GeSeF2 [#33], (010)-oriented surface
functional: r2SCAN
VBM depth below vacuum: 7.58 eV

BeAlB3O7 [#20], (100)-oriented surface
functional: r2SCAN
VBM depth below vacuum: 7.96 eV

ordered Cd0.5Zn0.5O [#33], (100)-oriented surface
functional: r2SCAN
VBM depth below vacuum: 5.64 eV

InPa2O6 [#164], (0001)-oriented surface
functional: r²SCAN+rVV10
VBM depth below vacuum: 5.70 eV

BaP10 [Cmc21], (010) surface
functional: r2SCAN
VBM depth below vacuum: 4.13 eV

diindium triselenide (In2Se3) [#164], (0001)-oriented surface
functional: r²SCAN+rVV10
VBM depth below vacuum: 6.52 eV

Ag3TaTe4 [#215], (100)-oriented surface
functional: r²SCAN+rVV10
VBM depth below vacuum: 4.45 eV

LuInF6 [P21/m], (010) surface
functional: r2SCAN
VBM depth below vacuum: 9.62 eV

LiCuO2 [P-4m2], (001) surface
functional: r²SCAN+U+rVV10
VBM depth below vacuum: 6.64 eV

Cu2SiSe3 [#44], (100)-oriented surface
functional: r2SCAN
VBM depth below vacuum: 5.19 eV

tricopper diborate (Cu3(BO3)2) [#2], (100)-oriented surface
functional: r²SCAN+U+rVV10
VBM depth below vacuum: 6.16 eV

InGaZrSn4O13 [#12], (100)-oriented surface
functional: r2SCAN
VBM depth below vacuum: 7.04 eV

KNb3Mo2O14 [R-3m], (0001) surface
functional: r2SCAN
VBM depth below vacuum: 8.28 eV

strontium metatantalate (SrTa2O6) [#162], (10-11)-oriented surface
functional: r2SCAN
VBM depth below vacuum: 7.43 eV

Rb2HgCd2Te4 [#23], (010)-oriented surface
functional: r²SCAN+rVV10
VBM depth below vacuum: 4.81 eV

BaTiN2 [#129], (001)-oriented surface
functional: r2SCAN
VBM depth below vacuum: 1.78 eV

Ag2CdSiS4 [#31], (010)-oriented surface
functional: r2SCAN
VBM depth below vacuum: 5.67 eV

Ti3B16O6N16 [P-3], (0001) surface
functional: r2SCAN
VBM depth below vacuum: 6.09 eV

Ba2InBi2F [P42/mcm], (100) surface
functional: r²SCAN+rVV10
VBM depth below vacuum: 3.64 eV

Gd2Mn2O7 [#46], (010)-oriented surface
functional: r2SCAN
VBM depth below vacuum: 5.39 eV

antifluorite Li2Te [Fm-3m], (111) surface
functional: r²SCAN+rVV10
VBM depth below vacuum: 4.72 eV

Sr2GeVO6 [#139], (101)-oriented surface
functional: r2SCAN
VBM depth below vacuum: 3.91 eV

Ga2Al5IrO12 [P-1], (100) surface
functional: r2SCAN
VBM depth below vacuum: 4.94 eV

Sr2BeSb2 [#62], (011)-oriented surface
functional: r²SCAN+rVV10
VBM depth below vacuum: 3.40 eV

two-layer pseudowollastonite (monocalcium silicate), (10-1)-oriented surface
functional: r2SCAN
VBM depth below vacuum: 7.09 eV

ordered GeTe0.2S1.8 [#81], (100)-oriented surface
functional: r2SCAN
VBM depth below vacuum: 5.76 eV

NaB3C2N2 [#174], (0001)-oriented surface
functional: r2SCAN
VBM depth below vacuum: 2.70 eV

bismuth(III) phosphate (BiPO4) [#141], (100)-oriented surface
functional: r2SCAN
VBM depth below vacuum: 7.61 eV

Ti3O3N2 [#63], (110)-oriented surface
functional: r2SCAN
VBM depth below vacuum: 6.29 eV

alpha-tin(II) selenide [#62], (100)-oriented surface
functional: r²SCAN+rVV10
VBM depth below vacuum: 4.69 eV
expt.: ionisation energy = 4.92 eV (orthorhombic (GeS-type, Pnma), (100) face, XPS secondary cut-off)

Cs2SnWN4 [#44], (110)-oriented surface
functional: r²SCAN+rVV10
VBM depth below vacuum: 4.15 eV

GdAuO3 [#57], (100)-oriented surface
functional: r2SCAN
VBM depth below vacuum: 5.55 eV